Simulation summary

Compound, Symmetry, Method, Calculated smallest valence-to-conduction band separation at the same k-point [eV], Calculated band gap in the presence of spin-orbit coupling [eV], experimental value
orthorhombic Zn2NBr, "Pnma, orthorhombic", DFT-HSE06, 3.40, 3.37, Zn2NBr (Pna21): band gap 3.28 eV